DFT results

DFT (PBE) gives Li2ScTaTe4 (P2/m) a cell volume per atom of 24.3 Å^3/atom.
DFT (PBEsol) predicts that CrNbSe2O10 (P4) has a crystallographic density D_x of 4.523 g/cm³, a mean nearest-neighbour (NN) spacing of 1.713 Å, an a-axis lattice constant of 6.607 Å, a lattice parameter c of 3.892 Å and a mean bond length between the Se site and its 4 nearest neighbours of 1.708 Å.
DFT (PBEsol) predicts that Pt6GeSi2 (P-62m) has an average DOS within approximately ±0.2 eV of the Fermi level of 0.207 states/eV per atom.
DFT-LDA predicts that AgScSe2 (I4_1/amd) (remark: doubtful: it includes the strain energy of another functional's geometry) has an energy per atom referenced to the P4/mmm structure of -36.55 meV atom⁻¹.
DFT (PBEsol) gives HfTiN2 (C2) (+2.4% (001) biaxial strain, out-of-plane dimension fixed) a calculated energy gap of 0.00 eV.
DFT (PBEsol) predicts that LiCo3C (Pm-3m) (spins ferromagnetic) has a cell volume per atom of 9.9 Å^3/atom.
revPBE gives L10 NiCu (remark: doubtful: it includes the strain energy of another functional's geometry) an enthalpy of formation of 0.10 eV per atom.
DFT-LDA predicts that thorianite (ThO2) has an enthalpy of formation of -4.34 eV per atom. In the lab, ThO2 (Fm-3m) shows a formation enthalpy of -1227.5 kJ/mol.
PBE+D3(BJ) predicts that Zn2NCl (R3m) (-1% isotropic strain within the (0001) plane) has an E(ε) − E(0) of 2.288 meV atom⁻¹ and a direction-averaged in-plane stress σ_ip (positive for tension) of -2.080 GPa.
DFT (PBE) predicts that TiGeO4 (Cmmm) (-1% biaxial strain in the (100) plane) (remark: doubtful) has a static k value of 159.7.
DFT (PBE) predicts that spinel CuCo2S4 (+1.6% isotropic strain within the (001) plane) has a cell volume per atom of 15.5 Å^3/atom. Measurements on unstrained CuCo2S4 (Fd-3m) find a volume of 15.14 Å³/atom (diffraction).
PBE+D3(BJ) predicts that Cu2ZnGeTe4 (I-42m) (+2.4% biaxial strain in the (001) plane) (remark: doubtful) has an average DOS within approximately ±0.2 eV of the Fermi level of 0.116 states/eV per atom.